Simulation summary

compound & symmetry & system & method & remark & result & lab value \\
\hline
ordered AlP$_{0.5}$As$_{0.5}$ & R3m, no. 160 & - & DFT (PBEsol) & - & calculated widest gap near the Fermi level 1.216 eV; calculated gap between filled and empty levels 1.216 eV & - \\
HfZrTi2O8 & I-4m2 & - & DFT (PBEsol) & - & calculated widest gap near the Fermi level 3.490 eV; calculated gap between filled and empty levels 3.490 eV & - \\
silicon carbide & P3m1, no. 156 & substitutional N impurity at the C site (site 3 of 5), 1 of 20 replaced & r²SCAN+D3(BJ) & - & calculated widest gap near the Fermi level 1.636 eV; calculated gap between filled and empty levels 0.000 eV & undoped SiC (2H, P63mc): band gap = 3.3 eV (298 K, indirect, approximate) \\
iron gallium oxide (Fe$_3$GaO$_6$) & R3, no. 146 & substitutional Cd impurity at the Ga site, 1 of 4 replaced & DFT (PBE) & - & calculated widest gap near the Fermi level 0.297 eV & - \\
chromium trioxide & Ama2, no. 40 & substitutional Cl impurity at the O site (site 2 of 3), 1 of 24 replaced & DFT-LDA & - & calculated widest gap near the Fermi level 1.074 eV; calculated gap between filled and empty levels 0.666 eV & undoped CrO3 (Ama2): band gap = 2.0 eV \\
aluminum yttrium oxide (AlYO$_3$) & P3m1, no. 156 & substitutional N impurity at the O site (next to 1 Al), doped with 16.7% nitrogen & DFT (PBE) & - & calculated widest gap near the Fermi level 0.909 eV; calculated gap between filled and empty levels 0.000 eV & - \\
zirconium tin sulfide (ZrSnS$_4$) & Pc, no. 7 & neutral S on the Sn site, calculated in a cell of 24 atoms & HSE06@PBE & - & calculated widest gap near the Fermi level 1.375 eV; calculated gap between filled and empty levels 1.375 eV & - \\
ordered Mg$_{0.5}$Zn$_{0.5}$O & P3m1, no. 156 & neutral Zn vacancy defect (site 2 of 2), calculated in a cell of 32 atoms & DFT (PBE) & - & calculated widest gap near the Fermi level 1.729 eV; calculated gap between filled and empty levels 0.000 eV & Mg0.5Zn0.5O (alloy, P63mc): band gap = 4.5 eV (film) \\
PbSi$_5$C$_6$ & P3m1, no. 156 & - & GFN1-xTB (tight binding) & - & calculated widest gap near the Fermi level 1.546 eV; calculated gap between filled and empty levels 1.546 eV & - \\
theta-alumina & - & - & HSE06@PBE & - & calculated widest gap near the Fermi level 6.492 eV; calculated gap between filled and empty levels 6.492 eV & band gap = 7.4 eV (θ) \\
HfZrGe$_2$O$_8$ & I-4, no. 82 & substitutional Si impurity at the Ge site (site 2 of 2), 1 of 4 replaced & HSE03 & - & calculated widest gap near the Fermi level 5.676 eV; calculated gap between filled and empty levels 5.676 eV & - \\
Li$_5$NCl$_2$ & R-3m, no. 166 & substitutional C impurity at the N site, 1 of 4 replaced & PBE0 & - & calculated widest gap near the Fermi level 1.460 eV; calculated gap between filled and empty levels 0.000 eV; net spin moment of the cell 1 μB; largest spin moment on one atom 0.374 μB & - \\
HfZrSSe$_3$ & P3m1, no. 156 & at a (0001) biaxial strain of +0.75% & DFT (PBE) & - & calculated widest gap near the Fermi level 0.392 eV; calculated gap between filled and empty levels 0.392 eV & - \\
indium gallium phosphide (In$_5$GaP$_6$) & P-4m2, no. 115 & neutral In vacancy defect (site 3 of 3), calculated in a cell of 24 atoms & HSEsol & doubtful & calculated widest gap near the Fermi level 1.111 eV; net spin moment of the cell 0.252 μB; largest spin moment on one atom 0.029 μB & - \\
Mg3Pb3S5Se & P3m1 & Bi substituting for Pb (site 3 of 3), 1 in 12 & DFT (PBEsol) & - & calculated widest gap near the Fermi level 0.275 eV; calculated gap between filled and empty levels 0.000 eV & - \\
InGaAl2O6 & R3 & - & HSE06@PBE & - & calculated widest gap near the Fermi level 4.947 eV; calculated gap between filled and empty levels 4.947 eV & - \\